## indium bismuthide (P4/nmm, No. 129), +0.8% biaxial strain in the (001) plane
GGA-PBEsol results
average volume per atom: 29.3 Å³ per atom
experiment: unstrained InBi (P4/nmm): volume = 29.88 Å³/atom (diffraction)